Calculated properties

[HSE06] PtGeS (Pca21): calculated least direct gap = 1.96 eV
[r2SCAN] tetragonal YCuAs2 (P4/nmm): volume = 18.7 Å³/atom [measured: volume 18.67 Å³/atom (293 K, diffraction)]
[r2SCAN] rhombohedral SnP3 (R-3m): formation energy = -0.03 eV/atom
[r2SCAN] tetragonal Li7Ti2Ag6 (I4/mmm): volume = 16.5 Å³/atom
[HSE06] orthorhombic Li2CuO2 (Immm): band gap by HSE06 = 3.47 eV
[r²SCAN+rVV10] orthorhombic NaTl2O2Cl3 (Pmmn): magnetic moment = 0.00 μB/atom
[HSE06] rhombohedral Al4C3: calculated band gap = 2.15 eV [measured: band gap 2.3 eV (single crystal, optical absorption)]
[r2SCAN] triclinic Ca2Fe3O7 (P-1): formation energy = -2.15 eV/atom